formula  symmetry  system  method  calculated electronic band gap [eV]  experimental value
hexagonal ordered W$_{0.25}$Mo$_{0.75}$S$_2$  P$\bar{6}$m2, #187  -  PBE+D3(BJ)  0.8  -
monoclinic Fe$_2$CoPd$_2$Ni$_3$  C2/m, #12  -  PBE  0.0  -
trigonal Mg$_3$P$_2$  P$\bar{3}$m1, #164  -  HSE06  1.8  Mg3P2 (Ia-3): band gap 1.6 eV (approximate value)
tetragonal Pb$_3$SnS$_4$  P4/mmm, #123  at the lattice parameters of Pb$_3$SnSe$_4$  PBEsol0  1.3  -
orthorhombic LaInO$_3$  -  +1.5% strain along [010], no Poisson relaxation  HSE06@PBE  3.9  -
Li2La2PbSi2  Cmc21  on the lattice of Li2La2Si2Ge  PBEsol  0.0  -
monoclinic ordered Ge$_{0.75}$Si$_{0.25}$O$_2$  P2/m, #10  +2% biaxial (100) strain at constant perpendicular cell length  HSE06@PBE  3.6  -
MgCdZn2O4  Amm2  -0.8% uniaxial strain along [010]  HSE06@PBE  2.3  -
orthorhombic LiMgN  -  -  PBE  2.4  LiMgN (alloy, Fm-3m): band gap 3.2 eV (photoacoustic spectroscopy)
ordered GeS$_{0.5}$Se$_{0.5}$  -  2D form, biaxial in-plane strain ε = +1.2%  LDA  1.1  -
trigonal ordered In$_{0.125}$Ga$_{0.875}$Se  P3m1, #156  -  PBE+D3(BJ)  0.6  -
tetragonal BaSrHfSnO$_6$  P4/n, #85  -  PBE  3.8  -